formula  space group  functional  computed band gap [eV]  observed
K2AuHgC8  P-6m2  DFT (r2SCAN)  0.00  -
Ca4Zn2As2Te3  P-3m1  hybrid DFT (HSE06)  1.09  -
BaGd6Sc7O13F  R3  hybrid DFT (HSE06)  0.76  -
CaVSiO4  Pnma  DFT (r2SCAN)  1.85  -
NaCu31O48  R3  r²SCAN+U  0.00  -
Lu3Cu3Sb4  I-43d  hybrid DFT (HSE06)  0.73  -
Li12Cu5MgAl15Se7S25  P1  DFT (r2SCAN)  3.02  -
Si9O4N6  P2_1  hybrid DFT (HSE06)  1.88  -
AgAlSnSe4  I-4  hybrid DFT (HSE06)  2.13  AgAlSnSe4 (tetragonal): band gap = 1.85 eV
Lu4Zr3O10SCl2  Pm  hybrid DFT (HSE06)  4.57  -
RbMgP  P4/nmm  hybrid DFT (HSE06)  2.29  -
Sn2GeS6  P-31m  hybrid DFT (HSE06)  2.04  -
Ti6WO15  P2_1/m  hybrid DFT (HSE06)  2.74  -
BiGa3O6F2  Cmmm  evGW0  2.69  -
Li2CdTiTe4  I-42m  hybrid DFT (HSE06)  1.46  -
Cs3ScAs2  Ibam  hybrid DFT (HSE06)  1.16  -
tetradymite-type Sb2Te2Se  R-3m  hybrid DFT (HSE06)  0.21  band gap = 0.34 eV (296 K, optical transmission)
CaMgSnS4  P2/m  r²SCAN+rVV10  1.57  -
BiTa3O9  P21/m  hybrid DFT (HSE06)  4.27  -
Na4Cu2SbP  Amm2  an optimally tuned hybrid with spin-orbit coupling  1.47  -
CuZn2ScO4  P-3m1  hybrid DFT (HSE06)  2.80  -
GdBi17Te17Se18S  P1  hybrid DFT (HSE06)  0.35  -
Na3Ga3SiSe8  P4/nbm  r²SCAN+rVV10  2.05  -
CaGd2O4  Fd-3m  hybrid DFT (HSE06)  5.36  -